Simulation summary

PBE+D3 predicts that the (0001) surface of α-quartz GeO2 (space group P3221) (7.6 Å film) (remark: doubtful: it includes the strain energy of another functional's geometry) has a surface energy of 0.96 J/m^2.
LDA predicts that O substituting for N in WMoN2 (space group P63/mmc) (1 in 16) (remark: doubtful: it includes the strain energy of another functional's geometry) has an energy of substitution of -0.16 eV.
PBE predicts that a neutral Sc vacancy (site 3 of 3) in B-type Sc2O3 (space group C2/m) (45-atom cell) (remark: doubtful: the moment doesn't fit the electron count, so bands are partly filled on this k-mesh) has a M_tot per cell of 2.899 Bohr magnetons and a maximum atom-resolved spin moment of 0.426 Bohr magnetons.
SevenNet-0 (machine-learned potential) predicts that damiaoite (In2Pt) has a cell volume per atom of 22.7 Å^3/atom. When it is measured, the volume is 21.48 Å³/atom (diffraction).
r²SCAN predicts that Bi3Mg2SbO12 (space group Cmm2, No. 35) has a formation energy of -1.52 eV/atom.
HSE06@PBE predicts that the ordered Ga0.5Al0.5N(11-20) surface (space group R3m, No. 160) (slab thickness = 6.3 Å) has a computed energy band gap of 3.28 eV.
LDA predicts that the fct PtCo(101) surface (slab thickness = 10.9 Å) has a DOS near EF (about ±0.2 eV) of 1.264 states/eV per atom, a spin polarisation of the electronic states near the Fermi level of -66.92 % and a maximum atom-resolved spin moment of 1.989 Bohr magnetons.
PBE gives WSeTe (space group P6_3mc, No. 186) a direction-averaged hole mass mh (harmonic mean) of 0.921 m₀.
HSE06@PBE predicts that the (11-20) surface of Li2NbBiO6 (space group R-3) (7.9 Å film) has an IP of 8.37 eV.
optB88-vdW gives V_Al× (next to 8 Al and 4 Ta) in Al5Ta3 (space group P4/mmm, No. 123) (32-atom cell, Ta-rich growth conditions) (remark: doubtful: it includes the strain energy of another functional's geometry) an energy of formation of 0.77 eV.
PBEsol+D3 predicts that InBAsP (space group I2_12_12_1, No. 24) (remark: doubtful: it includes the strain energy of another functional's geometry) has a mixing energy relative to InBAs2 and InBP2 in the P-4m2 structure of -0.505 meV atom⁻¹.
PBEsol gives a neutral Mg vacancy in LiMgN (space group Pnma) (24-atom cell) an average nearest-neighbor outward relaxation at the defect site of -0.010 Å and a maximum atomic displacement in the host lattice of 2.271 Å.
PBE gives NbTaLiAgO6 (space group R3, No. 146) a cell volume per atom of 12.0 Å^3/atom.
PET-MAD-S 1.6 (machine-learned potential) predicts that Cs2SiF6 (space group Fm-3m, No. 225) has a cell volume per atom of 19.5 Å^3/atom. When it is measured, the volume is 19.52 Å³/atom (diffraction).
PBE predicts that the NiPtV(010) surface (space group Imm2, No. 44) (slab thickness = 9.1 Å) has a DOS near EF (about ±0.2 eV) of 1.339 states/eV per atom.
PBE predicts that Sn_Si× in ordered Si0.5Sn0.5 (space group Imm2, No. 44) (calculated in a cell of 32 atoms) has an average nearest-neighbor outward relaxation at the defect site of 0.175 Å.
HSE06+D3(BJ) gives the SnGeSiN4(010) surface (space group P2_1/m, No. 11) (slab thickness = 7.8 Å) an electron affinity of 5.11 eV.
PBEsol gives the (010) surface of VNbS4 (space group Cmmm) (16.6 Å film) an average distance from each atom to its closest neighbor of 2.303 Å, a distance between the top and bottom atomic planes of the slab of 16.18 Å and a shortest interatomic distance of 2.170 Å.
PBEsol gives LiNbO3-type TaLiO3 a formation energy of -2.79 eV/atom. As measured, TaLiO3 (R3c) has a formation enthalpy of -1416 kJ/mol (rhombohedral, powder, 298 K, oxide melt solution calorimetry with thermochemical cycle).
HSE06 gives an ultrathin sheet of ordered W0.5Mo0.5S1.5Se0.5 (space group Cm, No. 8) (layer number N = 1) a computed energy band gap of 2.36 eV.
r²SCAN predicts that ordered In0.6Al0.4As (space group R3m, No. 160) has a cell parameter a of 4.194 Å, a c-axis lattice parameter of 51.52 Å, a crystal density of 4.906 g/cm^3, an average distance from each atom to its closest neighbor of 2.538 Å and a shortest interatomic distance of 2.447 Å.
r²SCAN predicts that the Al4CuRu(11-20) surface (space group R-3m, No. 166) (slab thickness = 4.1 Å) (remark: doubtful: it includes the strain energy of another functional's geometry) has a surface energy of 1.48 J/m^2.
PBEsol gives Zn substituting for Ga in Fe6Ga2C (space group P4/mmm) (12.5% Zn) a cell parameter a of 3.742 Å, a c-axis lattice parameter of 6.967 Å, an average of the 12 shortest interatomic distances from the doping site of 2.594 Å and a relative change in volume per atom of 0.035 %.
PW91 gives GeSnSi2O8 (space group Pmmm) (remark: doubtful: it includes the strain energy of another functional's geometry) a formation energy of -1.98 eV/atom.